Calculated properties

Task: estimate the LDA result for tetragonal BaO2 (I4/mmm, No. 139).
Answer: mean electronic dielectric constant ε_∞ 3.679, zero-frequency electronic refractive index (directional average) 1.918 and birefringence (n_e − n_o) 0.079
When it is measured, the refractive index is 1.775 (at 589 nm, middle principal value).

Task: estimate the PBE result for Fe2CaSrO6 (P4/mmm, No. 123) (+1.5% isotropic strain within the (100) plane).
Answer: N(E) within ~0.2 eV of E_F 0.221 states/eV per atom, spin polarization near E_F -28.69 %, largest local spin magnetic moment μ_spin 2.913 μ_B and half-trace of the in-plane stress tensor (compression negative) 3.583 GPa

Task: estimate the r²SCAN result for PtCoLaSi2 (I-4m2, No. 119) (remark: doubtful: it includes the strain energy of another functional's geometry).
Answer: enthalpy of formation -0.92 eV/atom

Task: estimate the PET-OMAD-S (machine-learned potential) result for Al2GaNSb2 (Imm2, No. 44).
Answer: lowest zone-center optical phonon frequency (negative if imaginary) 60.19 cm-1

Q: What does PW91 give for orthorhombic VCrO4 (Cmcm, No. 63) (-1.5% [001] uniaxial strain, lateral dimensions fixed)?
A: The magnetic moment is 0.50 μB per atom.

Q: What does r²SCAN give for a nanosheet of MoSe2 (remark: doubtful)?
A: The N(E) within ~0.2 eV of E_F is 0.460 states/eV per atom.

Task: estimate the PBE result for AlGa2PAs2 (I-4m2, No. 119).
Answer: enthalpy of formation -0.41 eV/atom

Task: estimate the r²SCAN result for NiCo3Si4 (R3, No. 146) (+3% biaxial strain in (0001), no Poisson relaxation).
Answer: N(E) within ~0.2 eV of E_F 0.402 states/eV per atom

Q: What does PBEsol give for AlSb (F-43m, No. 216)?
A: The V/N is 29.3 Å3/atom.
Experimentally, it has a volume of 28.86 Å³/atom (diffraction).

Q: What does rev-vdW-DF2 give for SnMo3Te8 (Pmm2, No. 25) (under +2.25% shear between [100] and [001])?
A: The mean distance to the closest neighbouring atom is 2.775 Å, the shortest Mo–neighbor distance in the first coordination shell is 2.720 Å and the maximum first-shell bond length around molybdenum is 2.855 Å.

Q: What does PBE0@PBE give for GaAlIn2N4 (P3m1, No. 156) ([11-20] axis strained uniaxially by -0.8%)?
A: The calculated smallest valence-to-conduction band gap at the same k-point is 2.336 eV.

Task: estimate the WC result for IrMn3 (P6_3/mmc, No. 194) ([1-100] axis strained uniaxially by +1.5%).
Answer: N(E) within ~0.2 eV of E_F 1.096 states/eV per atom